Computed values

When InGaAlP3 [P3m1] is calculated with GFN1-xTB (tight binding), the shear modulus (Hill average) is 33.07 GPa, the Young's modulus (Hill average) is 85.90 GPa, the elastic constant C11 is 119.1 GPa, the elastic constant C12 is 48.60 GPa, the elastic constant C13 is 42.39 GPa and the elastic constant C33 is 135.7 GPa.
We ran r2SCAN on NbW2Mo intermetallic [P4mm] and found that its volume is 16.3 Å³ per atom.
When CdZnO2 (cadmium zinc oxide) [P-4m2] is calculated with PET-OMat-S (machine-learned potential), the elastic constant C44 is 43.24 GPa, the Poisson's ratio (Hill average) is 0.373, the longitudinal speed of sound in a polycrystal is 4.967 km/s, the transverse speed of sound in a polycrystal is 2.235 km/s and the elastic Debye temperature is 307.4 K.
When LiNbS3 [R3c] (-1.5% biaxial strain in the (0001) plane) is calculated with r2SCAN, the lattice constant a is 6.204 Å, the lattice constant c is 17.24 Å, the density is 3.399 g/cm³, the mean distance to the nearest neighbour is 2.340 Å, the shortest distance from Nb to its first shell of neighbours is 2.299 Å and the longest distance from Nb to its first shell of neighbours is 2.299 Å.
We ran RPBE on KMo2AgC2 (potassium molybdenum silver carbide) [P-6m2] ([0001] axis strained uniaxially by -0.75%) and found that its volume is 16.2 Å³ per atom.
We ran SevenNet-l3i5 (machine-learned potential) on wurtzite InAs [P63mc] (+2.4% biaxial strain in the (11-20) plane, other dimensions held) (remark: without LO-TO splitting) and found that its top optical phonon is 197 cm⁻¹. When InAs (P63mc) is measured, the highest zone-centre phonon is 217.2 cm⁻¹ (nanostructure, 78 K, Raman scattering).
We ran LDA (VWN) on MnNi2Au intermetallic [Pmm2] and found that its theoretical band gap is 0.00 eV.
We ran r2SCAN+rVV10 on CaSrHf2O6 [Pmm2] (remark: doubtful: it includes the strain energy of another functional's geometry) and found that its energy of formation is -3.61 eV per atom.
When cubic lithium bismuthide [Fm-3m] is calculated with PBE, the hole mass (harmonic mean over directions) is 0.214 m_e.
When Al2PAs [R-3m] ((0001) biaxial strain, ε = -1%) is calculated with revPBE, the density of states within about 0.2 eV of the Fermi level is 0.308 states/eV per atom, the mean Fermi velocity is 7.261 10⁵ m/s, the energy relative to the unstrained cell is 1.524 meV/atom and the mean in-plane stress, positive in tension is -1.669 GPa.
When V2CSi [R-3m] (with the lattice vectors of Ta2CSi) is calculated with PBEsol, the density of states within about 0.2 eV of the Fermi level is 1.145 states/eV per atom and the mean Fermi velocity is 2.649 10⁵ m/s.
When niobium phosphide (NbP) [I4_1md] (+1% biaxial strain in (001), no Poisson relaxation) is calculated with r2SCAN, the energy relative to the unstrained cell is 4.870 meV/atom and the mean in-plane stress, positive in tension is 4.762 GPa.